Simulation summary

Q: What does mTASK give for ordered In0.6Al0.4As0.8Sb0.2 (R3m, No. 160)?
A: The computed band gap is 1.16 eV.

Q: What does DFT (r2SCAN) give for Zr3Hf2TiGe2P (Amm2) (Amm2 order with 33% unlike pairs)?
A: The computed band gap is 0.00 eV.

Task: estimate the DFT (LDA) result for delafossite AgAlO2 (R-3m, No. 166) (-2.4% uniaxial strain along [1-100], other dimensions held).
Answer: computed band gap 1.50 eV
Measurements on unstrained AgAlO2 (R-3m) find an optical gap of 3.6 eV (powder, diffuse reflectance).

Task: estimate the hybrid DFT (HSE06) result for Cd5S2Se2Te (C2/m).
Answer: computed band gap 0.00 eV

Task: estimate the DFT (r2SCAN) result for HgS (R3m).
Answer: computed band gap 0.00 eV
In the lab, HgS (red HgS, P3121) shows a band gap of 2.1 eV.

Task: estimate the HSE06@PBE result for NaBaHfNbO6 (F-43m, No. 216).
Answer: computed band gap 4.36 eV

Task: estimate the DFT-PBEsol result for Ag4SeO5 (I4/m).
Answer: computed band gap 0.00 eV

Q: What does hybrid DFT (HSE06) give for Ca3SiO (Pnma) (+1% biaxial strain in the (010) plane, other dimensions held)?
A: The computed band gap is 0.64 eV.
Experimentally, unstrained Ca3SiO (Pnma) has a band gap of 0.87 eV (powder, diffuse reflectance).

Q: What does r²SCAN+rVV10 give for Ge3S4Te2 (P3m1, No. 156) (-0.5% biaxial strain in the (0001) plane)?
A: The computed band gap is 0.00 eV.

Q: What does hybrid DFT (HSE06) give for Cd3Hg2ZnTe6 (Cm, No. 8) (+1.5% biaxial strain in the (001) plane)?
A: The computed band gap is 0.84 eV.

Q: What does DFT (LDA) give for NiAl2 (C2/m, No. 12) (+0.75% biaxial strain in the (100) plane)?
A: The computed band gap is 0.00 eV.

Q: What does MS2 give for Ti2PBi (P63/mmc) (on the lattice of Ti2PSb)?
A: The computed band gap is 0.00 eV.

Q: What does HSE06+D3(BJ) give for C9H5N (P-1, No. 2) (-1.5% biaxial strain in the (001) plane)?
A: The computed band gap is 3.81 eV.

Task: estimate the DFT (LDA) result for LiTlTiF6 (P312, No. 149) (-1.5% biaxial strain in the (0001) plane).
Answer: computed band gap 3.71 eV

Q: What does hybrid DFT (HSE06) give for Ru4Co2PdNi (Amm2, No. 38)?
A: The computed band gap is 0.00 eV.

Task: estimate the DFT-PBEsol result for Nb6Co7 mu phase (at 5 GPa).
Answer: computed band gap 0.00 eV